Computed values

V4Se8SI4 [P4/nmm] / r2SCAN+rVV10 / formation energy -0.67 eV per atom
Li2Cr3WO8 [Cc] / r2SCAN+U / formation energy -2.33 eV per atom
fluorite-type UN2 / r²SCAN / modulus of rigidity (G) 102 GPa / elastic modulus 272 GPa
Li2CoTcO4 [C2], element: Tc / PBEsol+U+V (U and V by linear response) / maximum local magnetic moment (PBEsol+U+V) 2.56 μB
Fe3Os2 [R-3m] / r²SCAN / max. atomic moment 2.88 μB / volume magnetization μ0M 0.46 T / magnitude of the spin polarization at the Fermi level 5 % / lowest energy among non-FM spin configurations, referenced to FM -68 meV per magnetic atom
Na3Li2Mn6P6 [Cmm2] / PBE / formation energy -0.49 eV per atom
ReTc2C [P-6m2] / r²SCAN / formation energy -0.06 eV per atom
Cu2Mn3O8 [C2/m] / r²SCAN / formation energy -1.59 eV per atom
Tl3AuTeO5 [P-1] / r2SCAN+rVV10 / mass density 9.88 g/cm3 / E_coh per atom 3.62 eV per atom
HgFeI4 [I222] / r2SCAN+U+rVV10 / total magnetic moment per atom 0.00 Bohr magnetons per atom
SrUTi2O6 [Pmn2_1] / r²SCAN / total magnetic moment per atom 0.21 Bohr magnetons per atom
CsPaS3 [Cmcm] / r2SCAN+rVV10 / atomic volume 30.0 Å³/atom
La2ZnTiO6 [C2/m] / HSE06 / calculated band-gap energy 4.82 eV; vs expt.: La2ZnTiO6 (P21/c): band gap 3.9 eV (powder, diffuse reflectance)
BaLaCuGaO5 [Cc] / r²SCAN / formation energy -2.50 eV per atom
Na3Sb7 [P6_3mc], NM calculation / r²SCAN / calculated Eg (direct) 1.30 eV
LiH6AsO6 [R3] / r2SCAN+rVV10 / atomic volume 7.2 Å³/atom